[GGA-PBEsol] Zr8Cu2AsP (P4/m), at 20 GPa: D(E) averaged from about 0.4 eV below to about 0.4 eV above EF = 0.784 states/eV per atom
[HSE06+D3(BJ)] Sn4Ta4TeSe3 (I4mm), +2% biaxial strain in the (001) plane, other dimensions held: D(E) averaged from about 0.4 eV below to about 0.4 eV above EF = 0.335 states/eV per atom, mean in-plane normal stress in the tension-positive convention = 3.548 GPa
[GGA-PBEsol] γ2-CoZn13: D(E) averaged from about 0.4 eV below to about 0.4 eV above EF = 0.228 states/eV per atom
[vdW-DF] Mg3HfIr8 (P3m1): D(E) averaged from about 0.4 eV below to about 0.4 eV above EF = 0.617 states/eV per atom
[HSEsol+SOC] ThBi (R-3m): D(E) averaged from about 0.4 eV below to about 0.4 eV above EF = 0.890 states/eV per atom
[GGA-PBEsol] SrLaZn2Si2 (C2/m): D(E) averaged from about 0.4 eV below to about 0.4 eV above EF = 0.470 states/eV per atom, relative energy vs. P-3m1 ordering = 16.88 meV per atom
[GGA-PBEsol] Co5PdAl6 (Cmmm), +1.5% uniaxial strain along [010]: D(E) averaged from about 0.4 eV below to about 0.4 eV above EF = 0.527 states/eV per atom, DOS spin polarization near EF = 14.49 %, highest spin magnetic moment among all atomic sites = 0.311 Bohr magnetons, strain energy Es = 1.333 meV per atom, tension-positive uniaxial stress = 2.814 GPa
[PBEsol+D3(BJ)] Hg2Sn2AsSb3 (Fmm2): D(E) averaged from about 0.4 eV below to about 0.4 eV above EF = 0.198 states/eV per atom
[LDA] PdPt6Au2In3 (P3m1): D(E) averaged from about 0.4 eV below to about 0.4 eV above EF = 0.434 states/eV per atom
[GGA-PBEsol] Y2Cu2O5 (P4_2/m): D(E) averaged from about 0.4 eV below to about 0.4 eV above EF = 0.344 states/eV per atom, GH = 52.73 GPa, modulus of elasticity (Hill average) = 142.6 GPa, single-crystal elastic constant C11 = 244.3 GPa, single-crystal elastic constant C12 = 111.5 GPa, single-crystal elastic constant C13 = 93.92 GPa
[SG4] ZnIrBr6 (R-3): D(E) averaged from about 0.4 eV below to about 0.4 eV above EF = 0.568 states/eV per atom
[r²SCAN] Ca5Mn5O13 (P4/m) (remark: not the ground state): D(E) averaged from about 0.4 eV below to about 0.4 eV above EF = 0.064 states/eV per atom, DOS spin polarization near EF = 99.99 %, highest spin magnetic moment among all atomic sites = 3.292 Bohr magnetons
[GGA-PBEsol] Y9ZnGa2 (Cmmm): D(E) averaged from about 0.4 eV below to about 0.4 eV above EF = 1.183 states/eV per atom
[HSE06] Co3RuNi4Si4 (P-1), +2% biaxial strain in the (100) plane: D(E) averaged from about 0.4 eV below to about 0.4 eV above EF = 0.494 states/eV per atom
[TPSS] TiMoTaC3 (C2): D(E) averaged from about 0.4 eV below to about 0.4 eV above EF = 0.394 states/eV per atom
[r²SCAN] La4GePTe2 (Cmmm): D(E) averaged from about 0.4 eV below to about 0.4 eV above EF = 0.329 states/eV per atom, relative energy vs. P2/m ordering = 103.2 meV per atom
[rMS-RPBEl] YWO4 (I41/a), at 9 GPa: D(E) averaged from about 0.4 eV below to about 0.4 eV above EF = 0.594 states/eV per atom
[HSE06] Sc6AgTeSe (P-62m): D(E) averaged from about 0.4 eV below to about 0.4 eV above EF = 0.709 states/eV per atom
[HISS] Sc5Ge3 (P6_3/mcm), +1.6% uniaxial strain along [1-100]: D(E) averaged from about 0.4 eV below to about 0.4 eV above EF = 0.400 states/eV per atom, strain energy Es = 3.278 meV per atom, tension-positive uniaxial stress = 3.247 GPa
[HSE06] Y4RuNi3 (I4/mmm), I4/mmm order with 42% unlike pairs: D(E) averaged from about 0.4 eV below to about 0.4 eV above EF = 0.484 states/eV per atom
[r²SCAN] TiW2NbCo8 (P3m1): D(E) averaged from about 0.4 eV below to about 0.4 eV above EF = 1.108 states/eV per atom, DOS spin polarization near EF = -30.01 %, highest spin magnetic moment among all atomic sites = 1.735 Bohr magnetons
[N12] TiNiSi-type MnCoGe: D(E) averaged from about 0.4 eV below to about 0.4 eV above EF = 0.658 states/eV per atom, DOS spin polarization near EF = -30.98 %, highest spin magnetic moment among all atomic sites = 3.081 Bohr magnetons [lab value: ordered moment = 3.54 μB (for Mn, 1.2 K, neutron powder diffraction)]
[MS0] TaSi5CGe5 (P3m1): D(E) averaged from about 0.4 eV below to about 0.4 eV above EF = 0.361 states/eV per atom
[HSE06] Ru2Cu3PtAl6 (P4/mmm): D(E) averaged from about 0.4 eV below to about 0.4 eV above EF = 0.219 states/eV per atom
[HISS] Zr5Se6Te4 (P-3m1): D(E) averaged from about 0.4 eV below to about 0.4 eV above EF = 0.142 states/eV per atom
[r²SCAN] CsCrS2 (Immm), no spin: D(E) averaged from about 0.4 eV below to about 0.4 eV above EF = 0.843 states/eV per atom, energy difference ΔE relative to the ferromagnetically initialised solution = 449.3 meV per Cr atom
[vdW-DF3-opt2] KPdAu3C6N6 (P312) (remark: doubtful: the average over energy may be far from the value at the Fermi level itself, and can even change the other way): D(E) averaged from about 0.4 eV below to about 0.4 eV above EF = 0.329 states/eV per atom
[GGA-PBEsol] ReNiSn (P-42m): D(E) averaged from about 0.4 eV below to about 0.4 eV above EF = 1.052 states/eV per atom, relative energy vs. F-43m ordering = -61.74 meV per atom
[GGA-PBEsol] NbWIr6 (P-3m1): D(E) averaged from about 0.4 eV below to about 0.4 eV above EF = 0.476 states/eV per atom
[HSE12s] Cu4Ru2NiAl9 (P4mm): D(E) averaged from about 0.4 eV below to about 0.4 eV above EF = 0.220 states/eV per atom
[vdW-DF-cx] BaPbHfNbO6 (I-4m2) (remark: doubtful: the average over energy may be far from the value at the Fermi level itself, and can even change the other way): D(E) averaged from about 0.4 eV below to about 0.4 eV above EF = 0.313 states/eV per atom
[r2SCAN+D3(BJ)] Mo2Re2S7Se (P3m1), at 0.5 GPa: D(E) averaged from about 0.4 eV below to about 0.4 eV above EF = 0.480 states/eV per atom